Simulation summary

- vacancy-ordered double perovskite cesium hexabromotellurate(IV): GGA-PBEsol calculated band gap 1.91 eV [lab value: optical gap 2.68 eV (powder, UV-visible absorption)]
- neptunium(III) bromide (P6_3/m, no. 176): r2SCAN meta-GGA calculated band gap 1.34 eV
- In2Rh (I4/mcm, no. 140): r2SCAN+rVV10 calculated band gap 0.00 eV
- PbFeBa2O6 (Fm-3m, no. 225), at 9 GPa: HSE12s (remark: not the ground state) calculated band gap 0.00 eV
- Cs4Ag2PBi (Amm2, no. 38): DFT-LDA calculated band gap 0.93 eV
- TaMnSe3 (P2_1/m, no. 11), at 2 GPa: PBEsol+DMFT calculated band gap 0.00 eV
- AlLa3Mg2O8 (Amm2, no. 38): r2SCAN meta-GGA calculated band gap 2.82 eV
- ScGa2B3N6 (P-62m, no. 189), on the lattice of Ga2AlB3N6: M06 calculated band gap 3.02 eV
- PdAuSn (R3m): PBEsol+DMFT calculated band gap 0.00 eV
- In2Ga2As3Sb (P3m1, no. 156): HISS (remark: doubtful) calculated band gap 0.33 eV
- fcc argon: r2SCAN meta-GGA calculated band gap 9.51 eV [lab value: band gap 14.16 eV (solid)]
- CaCsSbCl6 (P312, no. 149): HSE06 hybrid DFT calculated band gap 4.44 eV